inverse spinel iron orthotitanate (space group No. 74) was studied in RPBE, where its net magnetic moment equals 0.0 μB per atom. Measurements on Fe2TiO4 (spinel, Fd-3m) find a saturation moment per atom of 0.0514 μB.
Within r2SCAN+D4, rock-salt lead(II) telluride (space group No. 225) is found to have an elastic constant C33 of 116 GPa, an elastic constant C44 of 15.4 GPa and an elastic constant C66 of 15.4 GPa. As measured, it has a C44 of 13.22 GPa (altaite, 298 K).
Within vdW-DF2, Cs2ZnGe3S8 (space group No. 14) (remark: it relaxed far from the starting structure) is found to have a volume of 30 Å³ per atom. In the lab, Cs2ZnGe3S8 (P21/c) shows a volume of 27.55 Å³/atom (293 K, diffraction).
rock-salt tantalum monocarbide (space group No. 225) was studied in vdW-DF2, where its volume equals 12 Å³ per atom. Experimentally, it has a volume of 11.04 Å³/atom (diffraction).
KCu3S2 (space group C2/m) was studied in LAK, where its volume equals 19 Å³ per atom. Measurements on it find a volume of 18.23 Å³/atom (diffraction).
Within revTPSS, rhombohedral chromium(III) bromide (remark: it relaxed far from the starting structure) is found to have a spin moment of Cr of 2.78 μB. As measured, it has an ordered moment of 2.83 μB (rhombohedral BiI3 type, for Cr, polarized neutron diffraction).
lithium gallium oxide (space group No. 33) was studied in RPBE, where its lattice constant a equals 5.520 Å, its lattice constant b equals 6.526 Å and its lattice constant c equals 5.154 Å. When it is measured, a = 5.395, b = 6.367, c = 5.005 Å (diffraction, on the paper's own axes).
strontium magnesium fluoride (space group No. 4) was studied in optB88-vdW, where its lattice constant a equals 7.510 Å, its lattice constant b equals 16.990 Å, its lattice constant c equals 7.831 Å and its cell angle β equals 104.97 degrees.
FeGe(OH)6 (space group No. 1) was studied in B3LYP, where its calculated least direct gap equals 3.58 eV.
Within r2SCAN0, sapphire (aluminum oxide) is found to have an isotropic shear modulus of 176 GPa, an isotropic Young's modulus of 434 GPa, an isotropic Poisson's ratio of 0.235, an elastic constant C11 of 531 GPa, an elastic constant C12 of 174 GPa and an elastic constant C13 of 129 GPa. Measurements on it find a shear modulus of 152 GPa (corundum, ceramic, 99.5% purity), a Young's modulus of 400 GPa (rhombohedral, ceramic, 293 K), a Poisson's ratio of 0.24 (cutting tool ceramic), a C11 of 497.35 GPa (trigonal, single crystal, 300 K), a C12 of 164 GPa (trigonal, single crystal, 298 K, adiabatic) and a C13 of 113 GPa (corundum, single crystal, 298 K).
Within HSE, gamma-Ni31Si12 is found to have a volume of 11 Å³ per atom. In experiments on it, the volume is 11.01 Å³/atom (diffraction).
IrO2 (space group P42/mnm) was studied in DFT-LDA, where its spin moment of Ir equals 0.00 μB.
Within HSE06+D3, Magnéli phase V5O9 is found to have a formation energy of -2.6 eV per atom. In the lab, it shows a formation enthalpy of -3393 kJ/mol, or -2.512 eV/atom (powder, 298.15 K, combustion calorimetry).
monoclinic WO3 (space group P21/c) was studied in LAK, where its volume equals 14 Å³ per atom. In experiments on it, the volume is 13.24 Å³/atom (diffraction).
Within optB88-vdW, neodymium orthoferrite (space group No. 62) (remark: 4f moments left out) is found to have a spin moment of Fe of 3.53 μB. Experiment gives it an ordered moment of 4.6 μB (orthorhombic perovskite, for Fe, neutron diffraction).
Within r2SCANh, half-Heusler HfCoSb is found to have a calculated band gap of 1.7 eV.